Simulation summary

[GW (G₀W₀@PBE)] ZrHfO4 (space group P-4m2): calculated E_g^dir = 5.943 eV
[PBEsol] Sc6BN7 (space group C2/m): average nearest-neighbor distance at the 6-coordinate B site = 2.089 Å
[MACE-MPA-0 (machine-learned potential)] CuPbF6 (space group P-1): atomic volume = 15.2 Å3/atom
[PBEsol] W2ReO9 (space group Cmmm): atomic volume = 15.0 Å3/atom
[rVV10] GeBi2Te4 (space group R3m), (0001)-plane biaxial strain: +1.5%: unit-cell edge length a = 4.489 Å, unit-cell parameter c = 41.62 Å, density = 6.864 g cm⁻³, average nearest-neighbor distance ⟨d_NN⟩ = 3.091 Å, distance from germanium to the closest atom in its first coordination shell = 2.929 Å, longest Ge–neighbour distance in the first coordination sphere = 2.929 Å; vs measured: unstrained GeBi2Te4 (trigonal, R-3m): density 7.512 g/cm³ (calculated from X-ray cell)
[PBE] C40 tungsten disilicide, (0001)-plane biaxial strain: -3.6%: out-of-plane strain ε_⊥ for the (0001) orientation = 2.725 %
[LDA] Sr3ZnFe2O6 (space group P4/mmm): density of states within about 0.4 eV of the Fermi energy = 0.403 states/eV per atom, spin polarisation in the vicinity of the Fermi level = -57.91 %, max. atomic spin moment m_s = 2.224 μB
[r2SCAN] GaAl3O6 (space group Cm): calculated E_g^dir = 4.708 eV; vs measured: GaAl3O6 (alloy, R-3c): band gap 7.88 eV (film, XPS energy-loss onset)
[PBEsol] TaNb3C4 (space group Pmm2), (100)-plane biaxial strain: +1.2%: density of states within about 0.4 eV of the Fermi energy = 0.229 states/eV per atom, energy difference ΔE with respect to the unstrained lattice = 7.008 meV atom⁻¹, average in-plane stress (tensile positive) = 8.025 GPa
[HSE06@PBE] In3GaP4 (space group Amm2), -1.5% biaxial strain in the (001) plane: calculated band gap = 1.36 eV; vs measured: In0.75Ga0.25P (P63mc): band gap 1.6 eV (nanostructure, 10 K, photoluminescence assigned to band-to-band emission)
[PBE] In5GaSe6, 2D form: unit-cell edge length a = 6.976 Å, average nearest-neighbor distance ⟨d_NN⟩ = 2.616 Å, separation of the outermost nuclei along the surface normal = 5.282 Å, distance from selenium to the closest atom in its first coordination shell = 2.511 Å, longest Se–neighbour distance in the first coordination sphere = 2.688 Å
[rev-vdW-DF2] B6N5P (space group Cm), +0.8% biaxial strain in the (001) plane (remark: doubtful): density of states within about 0.4 eV of the Fermi energy = 0.101 states/eV per atom, energy difference ΔE with respect to the unstrained lattice = 2.191 meV atom⁻¹
[PBEsol+SOC] Ir3Pt (space group Imm2) (remark: doubtful: it includes the strain energy of another functional's geometry): ΔE_f = 0.14 eV atom⁻¹
[PBEsol] La2OSe2 (space group P21/c), (001)-plane biaxial strain: -1.6%: energy difference ΔE with respect to the unstrained lattice = 5.055 meV atom⁻¹, average in-plane stress (tensile positive) = -2.108 GPa
[rSCAN] Mn3C (space group Pnma) (remark: doubtful: it includes the strain energy of another functional's geometry): ΔE_f = 0.18 eV atom⁻¹; vs measured: formation enthalpy -3.6 kcal/mol (298 K)
[LDA] AlIn3O6 (space group R3): atomic volume = 11.3 Å3/atom